{"compound": "Ba2H3Br", "space_group": "P-3m1", "system": "sulfur on the bromine site, 1 in 9", "method": "r2SCAN", "remark": "doubtful: the k-mesh, or the interpolation on it, may be too coarse", "net magnetic moment of the simulation cell (spin only) [Bohr magnetons]": 0.500, "largest local spin magnetic moment μ_spin [Bohr magnetons]": 0.057}
{"compound": "SnBe4Li8Ge3", "space_group": "P-43m", "method": "WC", "remark": "doubtful: it includes the strain energy of another functional's geometry", "mixing enthalpy with respect to F-43m Li2BeSn and F-43m Li2BeGe [meV atom⁻¹]": 9.622}
{"compound": "In2GeSiO7", "space_group": "Cm", "system": "scandium on the indium site, 1 in 6", "method": "r2SCAN", "ΔE_sub [eV]": -5.1}
{"compound": "Nb3HfV2GeSi2", "space_group": "Amm2", "method": "optPBE-vdW", "remark": "doubtful: it includes the strain energy of another functional's geometry", "mixing enthalpy with respect to P-62m Nb3Hf3GeSi2 and P-62m Nb3V3GeSi2 [meV atom⁻¹]": 29.92}
{"compound": "Cu2Al2Ti", "space_group": "R-3m", "method": "GAM", "density of states within about 0.4 eV of the Fermi energy [states/eV per atom]": 0.670}
{"compound": "full-Heusler AlFeCo2", "method": "OFR2", "density of states within about 0.4 eV of the Fermi energy [states/eV per atom]": 0.287, "spin polarisation in the vicinity of the Fermi level [%]": 41.76, "largest local spin magnetic moment μ_spin [Bohr magnetons]": 2.757, "measured": "CoFe0.5Al0.5 (Pm-3m): ordered moment = 2.68 μB (film, 10 nm, for Fe, 300 K, XMCD sum rules)"}
{"compound": "Al2NiPt", "space_group": "I-4m2", "system": "zinc on the platinum site, 1 in 9", "method": "MACE-MPA-0 (machine-learned potential)", "ΔE_sub [eV]": 1.6}
{"compound": "FeZr6Sb2", "space_group": "P-62m", "system": "titanium on the zirconium site (13-fold site), 8.33% Ti", "method": "r2SCAN", "density of states within about 0.4 eV of the Fermi energy [states/eV per atom]": 0.907}
{"compound": "MgHfBi", "space_group": "I4/mmm", "method": "r2SCAN+SOC", "density of states within about 0.4 eV of the Fermi energy [states/eV per atom]": 0.420}
{"compound": "Sc5Co2Ag", "space_group": "Fmmm", "system": "neutral Sc-on-Co antisite, 32-atom cell", "method": "r2SCAN", "mean radial shift ⟨Δr⟩ of the defect's first neighbours (negative if inward) [Å]": 0.191, "maximum atomic displacement in the host lattice [Å]": 0.330}
{"compound": "In4Au4Ag5Ni3", "space_group": "P-43m", "method": "r2SCAN", "remark": "doubtful: the cell and its end members may not have kept one structure", "mixing enthalpy with respect to Fm-3m Ni2AuIn and Fm-3m Ag2AuIn [meV atom⁻¹]": 53.16}
{"compound": "Ta4Rh", "system": "(110) film, about 10 Å thick ({310} on the underlying cubic axes), with V for the outermost Ta", "method": "r2SCAN", "remark": "doubtful", "workfunction [eV]": 4.0}
{"compound": "ordered MoSe0.75Te1.25", "space_group": "Pm", "system": "aluminum on the molybdenum site (site 4 of 4), 12.5% Al", "method": "r2SCAN", "remark": "doubtful: the moment doesn't fit the electron count, so bands are partly filled on this k-mesh", "net magnetic moment of the simulation cell (spin only) [Bohr magnetons]": 0.556, "largest local spin magnetic moment μ_spin [Bohr magnetons]": 0.454}
{"compound": "(001) LaCaSi2 surface", "space_group": "Cmcm", "system": "9.8 Å film", "method": "r2SCAN", "γ_surf [J m⁻²]": 1.0}
{"compound": "MoTaSe4", "space_group": "Pmma", "system": "phosphorus on the selenium site (next to 2 Mo and 1 Ta), 1 in 16", "method": "r2SCAN+D3(BJ)", "density of states within about 0.4 eV of the Fermi energy [states/eV per atom]": 0.486}
{"compound": "AuPd7", "space_group": "Fm-3m", "system": "nickel on the palladium site (next to 2 Au and 10 Pd), 1 in 28", "method": "r2SCAN", "density of states within about 0.4 eV of the Fermi energy [states/eV per atom]": 1.200, "spin polarisation in the vicinity of the Fermi level [%]": -34.39, "largest local spin magnetic moment μ_spin [Bohr magnetons]": 1.294}